{"formula": "TaWMo4", "sg": "Cmmm", "xc": "GGA-PBEsol", "mean density of states in a window of roughly ±0.2 eV centred on E_F [states/eV per atom]": 0.489, "VRH shear modulus G [GPa]": 125.1, "Hill Young's modulus E_H [GPa]": 326.2, "polycrystalline Poisson's ratio ν (Hill average)": 0.304, "longitudinal sound speed in the polycrystalline material [km s⁻¹]": 5.801, "isotropic aggregate V_S [km s⁻¹]": 3.080}
{"formula": "BaO2", "sg": "Immm", "xc": "GGA-PBEsol", "ΔE_f [eV/atom]": -1.92, "observed": "BaO2 (tetragonal, I4/mmm): formation enthalpy -630 kJ/mol (298 K)"}
{"formula": "Ta2Ru", "sg": "P-3m1", "xc": "WC", "mean density of states in a window of roughly ±0.2 eV centred on E_F [states/eV per atom]": 0.419}
{"formula": "LiZrIrGe", "sg": "F-43m", "xc": "HSE", "ΔE_f [eV/atom]": -0.93}
{"formula": "Ta3S2", "sg": "I4/mmm", "xc": "r²SCAN", "mean density of states in a window of roughly ±0.4 eV centred on E_F [states/eV per atom]": 0.503}
{"formula": "YPt2Al3", "sg": "P6/mmm", "xc": "GGA-PBEsol", "volume [A^3/atom]": 17.2}
{"formula": "NaGaPbO4", "sg": "I-4", "xc": "GGA-PBEsol", "m_h* (harmonic average over directions) [m₀]": 1.031, "VRH shear modulus G [GPa]": 14.02, "Hill Young's modulus E_H [GPa]": 37.26, "elastic stiffness coefficient c11 [GPa]": 75.01, "elastic stiffness coefficient c12 [GPa]": 32.43}
{"formula": "Mg2SnGeP4", "sg": "I-4", "xc": "HSE", "calculated lowest direct bandgap [eV]": 2.271, "m_h* (harmonic average over directions) [m₀]": 0.333}
{"formula": "YAuIn5", "sg": "P4/mmm", "xc": "r2SCAN+SOC", "mean density of states in a window of roughly ±0.2 eV centred on E_F [states/eV per atom]": 0.388}
{"formula": "SrAg2Se2", "sg": "I4/mmm", "xc": "N12", "frequency of the lowest Γ-point optical mode (negative values denote imaginary frequencies) [1/cm]": 64.54}
{"formula": "InGa3P4", "sg": "P3m1", "case": "-1.2% biaxial strain in the (10-10) plane", "xc": "HSE", "volume [A^3/atom]": 21.3}
{"formula": "tetragonal CsN3", "xc": "r²SCAN", "unit-cell edge length a [angstrom]": 6.571, "lattice parameter c [angstrom]": 8.087, "ρ [g/cc]": 3.327, "⟨d_NN⟩ [angstrom]": 1.705, "observed": "a = 6.541, c = 8.091 Å (diffraction), density 3.5 g/cm³ (approximate)"}
{"formula": "CdGa2O4", "sg": "Fd-3m", "case": "in the ZnGa2O4 lattice", "xc": "HLE17", "calculated band gap [eV]": 3.45, "observed": "unstrained CdGa2O4 (Fd-3m): band gap 3.5 eV (powder, diffuse reflectance)"}
{"formula": "Co3GeAl2", "sg": "P4/mmm", "xc": "HSE12", "mean density of states in a window of roughly ±0.2 eV centred on E_F [states/eV per atom]": 0.262, "spin polarisation near the Fermi level [%]": -18.20, "largest on-site spin moment [μ_B]": 1.132}
{"formula": "Ca3Zn3S5Se", "sg": "P3m1", "xc": "r2SCAN+D3(BJ)", "remark": "doubtful: it includes the strain energy of another functional's geometry", "ΔE_f [eV/atom]": -1.49}
{"formula": "Hf2NbSe2Te4", "sg": "P3m1", "case": "+1.5% [11-20] uniaxial strain", "xc": "DFT-LDA", "mean density of states in a window of roughly ±0.2 eV centred on E_F [states/eV per atom]": 0.405, "strain-induced change in total energy [meV per atom]": 1.725, "uniaxial tensile stress (negative in compression) [GPa]": 1.397}
{"formula": "baddeleyite TiO2", "xc": "GGA-PBEsol", "remark": "without LO-TO splitting", "highest-frequency Γ mode without LO–TO splitting [1/cm]": 779, "observed": "TiO2 (rutile, P42/mnm): highest zone-centre phonon 826 cm⁻¹ (Raman-active B2g mode)"}
{"formula": "MgZnO2", "sg": "P4/nmm", "case": "biaxial ε_∥ = -1%, (001) plane", "xc": "PET-OMat-S (machine-learned potential)", "strain-induced change in total energy [meV per atom]": 1.479, "mean in-plane normal stress in the tension-positive convention [GPa]": -2.448}
{"formula": "cubic perovskite RbMgCl3", "case": "biaxial ε_∥ = +0.5%, (110) plane", "xc": "r2SCAN+D4", "static relative permittivity": 8.4}
{"formula": "Co3Zn", "sg": "P4/mmm", "xc": "GGA-PBEsol", "elastic stiffness coefficient c12 [GPa]": 101.1, "elastic stiffness coefficient c13 [GPa]": 169.7, "elastic stiffness coefficient c33 [GPa]": 243.7, "elastic stiffness coefficient c44 [GPa]": 135.3, "largest on-site spin moment [μ_B]": 1.660, "polycrystalline Poisson's ratio ν (Hill average)": 0.309}
{"formula": "Ru2Co2Ni", "sg": "P2/m", "xc": "PBEsol+SOC", "magnetic moment per atom [μB/atom]": 0.75}
{"formula": "C", "sg": "Fd-3m", "xc": "N12", "ε_∞ (isotropic average)": 6.494, "long-wavelength index of refraction (isotropic average)": 2.548, "birefringence (n_e − n_o)": 0.000, "observed": "electronic permittivity 5.7 (diamond), refractive index 2.4 (diamond, 293 K); C (graphite, P63/mmc): size of the birefringence 0.5 (single crystal)"}
{"formula": "CaAsO2Cl", "sg": "P21/m", "xc": "PBEsol+D3(BJ)", "m_h* (harmonic average over directions) [m₀]": 1.220}
{"formula": "SrAl2PtPb", "sg": "I4mm", "xc": "DFT-LDA", "mean density of states in a window of roughly ±0.2 eV centred on E_F [states/eV per atom]": 0.338}